crystal  space group  case  functional  result  measured
Cu3Mg3As4  P-43m, No. 215  -  PET-OMat-S (machine-learned potential)  energy of formation -0.14 eV/atom  -
CSe2  P42/mnm, No. 136  under +2.25% shear between [110] and [001]  PBEsol+D3  energy relative to the unstrained cell 0.276 meV/atom; shear stress 0.128 GPa  -
AlBrF  P-1, No. 2  -  rev-vdW-DF2  density 3.177 g/cm³; mean distance to the nearest neighbour 2.020 Å; lattice constant a 3.762 Å; lattice constant b 4.878 Å; lattice constant c 7.541 Å; mean distance from the Al site to its first shell of neighbours 1.827 Å  -
NpRu2Si2  I4/mmm  -  MACE-MPA-0 (machine-learned potential)  volume 16.8 Å³/atom  volume 16.33 Å³/atom (diffraction)